{"formula": "MoWS₂Te₂", "case": "two-dimensional (2D) nanosheet, +2% biaxial strain in its plane", "xc": "PBEsol", "remark": "doubtful", "CBM depth below vacuum [eV]": 4.99}
{"formula": "In2PAs", "sg": "P-4m2", "case": "+0.5% biaxial strain in the (001) plane", "xc": "GFN1-xTB (tight binding)", "E_strain [meV/atom]": 0.248, "⟨σ_∥⟩ (tension positive) [GPa]": 0.287}
{"formula": "GeSi₃O₈", "sg": "Pmmm", "xc": "GLLB-SC", "computed lowest direct bandgap [eV]": 6.456}
{"formula": "Co₇W", "sg": "Pmm2", "case": "+0.5% biaxial strain in the (100) plane", "xc": "PBE", "density of states N(E) averaged over approximately E_F ± 0.2 eV [states/eV per atom]": 1.074, "spin polarization around the Fermi energy [%]": -35.48, "largest atomic spin magnetic moment [μB]": 1.648, "E_strain [meV/atom]": 0.713, "⟨σ_∥⟩ (tension positive) [GPa]": 1.881}
{"formula": "VSn2NbSe8", "sg": "P2/m", "xc": "PBE+D3(BJ)", "heat of formation [eV/atom]": -0.49}
{"formula": "Sn₂CGe", "sg": "R3m", "xc": "PBEsol", "heat of formation [eV/atom]": 0.64}
{"formula": "TiW₃ZrC₅", "sg": "R3m", "case": "at 6 GPa", "xc": "PBEsol", "density of states N(E) averaged over approximately E_F ± 0.2 eV [states/eV per atom]": 0.426}
{"formula": "AlHgGd", "sg": "P6₃/mmc", "xc": "PBE", "density [g cm⁻³]": 9.154, "nearest-neighbor distance averaged over all atoms [angstrom]": 2.895, "lattice constant a [angstrom]": 4.691, "lattice parameter c [angstrom]": 7.327, "Al-site bond length averaged over the 3 nearest neighbours [angstrom]": 2.708}
{"formula": "BiGaNi₂", "sg": "Pmn2₁", "case": "+0.75% uniaxial strain along [001]", "xc": "PBEsol", "density of states N(E) averaged over approximately E_F ± 0.2 eV [states/eV per atom]": 0.615}
{"formula": "NiPdPtCr", "sg": "Cmmm", "xc": "PET-OMat-S (machine-learned potential)", "incompressibility [GPa]": 174}
{"formula": "NbFeNaO₄", "sg": "P4₃22", "xc": "PBE+U", "atomic volume [A^3/atom]": 12.8}
{"formula": "CuTaS₂", "sg": "P6₃mc", "case": "-3% biaxial strain in the (0001) plane", "xc": "LDA", "computed band gap [eV]": 0.00}
{"formula": "CsCdBr3", "sg": "P63/mmc", "case": "+2% uniaxial strain along [11-20]", "xc": "PET-OMAD-S (machine-learned potential)", "E_strain [meV/atom]": 0.840, "uniaxial stress σ (positive in tension) [GPa]": 0.384}
{"formula": "V₂HfO₆", "sg": "C222", "case": "no spin", "xc": "LDA", "density of states N(E) averaged over approximately E_F ± 0.2 eV [states/eV per atom]": 0.702}
{"formula": "InScSi₂O₇", "sg": "C2", "case": "+1% uniaxial strain along [010]", "xc": "MACE-MPA-0 (machine-learned potential)", "E_strain [meV/atom]": 0.526, "uniaxial stress σ (positive in tension) [GPa]": 1.394}
{"formula": "NbTaNa₂O₆", "sg": "P4/mmm", "case": "-4.5% uniaxial strain along [100], other dimensions held", "xc": "PBEsol", "nearest-neighbor distance averaged over all atoms [angstrom]": 2.085, "shortest Nb–X distance (X in the first shell) [angstrom]": 1.884, "maximum first-shell bond length around niobium [angstrom]": 1.973}
{"formula": "rock-salt cadmium telluride", "case": "-2.25% uniaxial strain along [110], other dimensions held", "experiment": "unstrained CdTe (F-43m): band gap = 1.5 eV (single crystal, 300 K, photoacoustic absorption edge)", "xc": "LDA", "computed band gap [eV]": 0.00}
{"formula": "trigonal tellurium", "sg": "P3₁21", "experiment": "shear modulus = 16 GPa (trigonal), Young's modulus = 43 GPa (trigonal), C11 = 34.4 GPa (trigonal, single crystal, 298 K), C12 = 8.45 GPa (single crystal), C13 = 24.9 GPa (single crystal), C33 = 72.2 GPa (single crystal, 295 K, sound velocity)", "xc": "PBEsol", "remark": "doubtful", "Voigt–Reuss–Hill shear modulus [GPa]": 23.90, "aggregate Young's modulus Y (VRH) [GPa]": 58.95, "C11 [GPa]": 54.36, "C12 [GPa]": 13.00, "C13 [GPa]": 33.91, "C33 [GPa]": 89.74}
{"formula": "silicon carbide (SiC)", "sg": "P-6m2", "case": "+2.4% biaxial strain in the (0001) plane", "experiment": "unstrained SiC (phase not stated): electron mass = 0.6 m_e (mean value)", "xc": "rev-vdW-DF2", "effective mass of electrons [m0]": 0.36}
{"formula": "HgPd₂Ti", "sg": "Fm-3m", "case": "on the lattice of TiPd2Zn", "xc": "PET-OMAD-S (machine-learned potential)", "remark": "without LO-TO splitting", "highest-frequency Γ mode without LO–TO splitting [1/cm]": 223}
{"formula": "AuScSi", "sg": "P-6m2", "case": "-1.5% biaxial strain in the (0001) plane", "xc": "r2SCAN", "ε_⊥ (normal to the (0001) plane) [%]": 1.199}
{"formula": "MoW₄CAs₄", "sg": "P3m1", "case": "-1.5% biaxial strain in the (11-20) plane", "xc": "r2SCAN", "atomic volume [A^3/atom]": 14.7}
{"formula": "W₄S₇Se", "sg": "P3m1", "xc": "PET-OMat-S+D3(BJ) (machine-learned potential)", "atomic volume [A^3/atom]": 17.9}
{"formula": "Cd2SSe", "sg": "P-4m2", "case": "+3% biaxial strain in the (001) plane", "xc": "BLYP", "computed lowest direct bandgap [eV]": 0.635}
{"formula": "InHgAsS3", "sg": "Cc", "case": "on the lattice of AgHgAsS3", "xc": "PBE0@PBE", "remark": "doubtful: the step to a band edge, which was taken from another method's bands, may not hold here", "computed lowest direct bandgap [eV]": 1.130}
{"formula": "tin telluride (SnTe)", "sg": "P6₃/mmc", "xc": "MACE-MPA-0 (machine-learned potential)", "remark": "doubtful: it includes the strain energy of another functional's geometry", "energy per atom referenced to the Cmcm structure [meV/atom]": 96.26}
{"formula": "TiHfPb₂O₆", "sg": "R3m", "xc": "PBEsol", "density [g cm⁻³]": 9.253, "nearest-neighbor distance averaged over all atoms [angstrom]": 2.061, "lattice constant a [angstrom]": 5.696, "lattice parameter c [angstrom]": 14.12}
{"formula": "MoReSe4", "case": "sheet, on the lattice of MoReS4", "xc": "PBEsol", "work function [eV]": 4.22}
{"formula": "Sn₂In₂Pd₃Co₃", "sg": "Pmm2", "case": "on the lattice of Co3Pd3In2Bi2", "xc": "PBEsol", "net spin moment [μ_B/atom]": 0.31}
{"formula": "Ga2AlAs3", "sg": "P3m1", "case": "+1.5% biaxial strain in the (0001) plane", "xc": "GW (G0W0 from PBE)", "computed lowest direct bandgap [eV]": 1.096}
{"formula": "antimony selenide (Sb₂Se₃)", "sg": "C2/m", "experiment": "Sb2Se3 (Pnma): volume = 26.92 Å³/atom (diffraction)", "xc": "PET-OMat-S+D3(BJ) (machine-learned potential)", "atomic volume [A^3/atom]": 26.7}
{"formula": "Al₂GaPAs₂", "sg": "P3m1", "xc": "LDA (VWN)", "computed lowest direct bandgap [eV]": 1.242}